Crystal  Symmetry  System  Functional  Remark  Result  experiment
NbWSe4  P-6m2  neutral Se interstitial, 54-atom cell, from the pure elements  r2SCAN  doubtful: it includes the strain energy of another functional's geometry  energy of formation 2.50 eV  -
CdMg3S3Te  P3m1  neutral S vacancy (next to 3 Cd and 1 Mg), 32-atom cell, from the pure elements  PET-MAD-S 1.6 (machine-learned potential)  -  energy of formation 3.68 eV  -
rhombohedral Ca2O8Pt3  R-3m  neutral Cu in an interstitial position, 26 atoms per supercell, pure elements as reference  PET-OMat-S (machine-learned potential)  -  energy of formation 1.45 eV  -
tetragonal Hf2NiRu  P4/mmm  -  MACE-MPA-0 (machine-learned potential)  -  volume 16.6 Å³/atom  -
monoclinic GeSiW  Cm  (010)-oriented surface, 9.2 Å slab  PBEsol  -  DOS within ~0.2 eV of E_F 0.592 states/eV per atom  -
cubic ordered LiMg0.5Cd0.5  Fm-3m  (110)-oriented surface, 11.8 Å slab  PBE  -  specific surface energy 0.65 J/m^2  -
tetragonal O6RuSr2Ti  P4/mmm  substitutional Ba impurity at the Sr site, substitution level 1/8  PBE  -  DOS within ~0.4 eV of E_F 0.388 states/eV per atom  -
rhombohedral germanium monoselenide  R3m  -  HSE06@PBE  -  calculated largest E_g near the Fermi energy 0.729 eV; calculated ε(lowest unoccupied) − ε(highest occupied) 0.729 eV  GeSe (Pnma): band gap 1.0 eV (single crystal, optical absorption)
tetragonal Ga3S4Sb  I4/mmm  neutral S vacancy (next to 5 Ga and 1 Sb), 32 atoms per supercell, pure elements as reference  PBE  doubtful  energy of formation 0.30 eV  -
W2MoSi6  I4/mmm  (110) surface, 6.8 Å film  PET-OMat-S (machine-learned potential)  -  specific surface energy 2.06 J/m^2  -
cuprite (dicopper oxide)  -  (111)-oriented surface, 5.0 Å slab  PBE  -  electron affinity 4.44 eV  Cu2O (cuprite, Pn-3m): electron affinity 3.1 eV (300 K, approximate)
monoclinic AsPTa  C2/m  (100)-oriented surface, 12.0 Å slab  r2SCAN  -  specific surface energy 1.67 J/m^2  -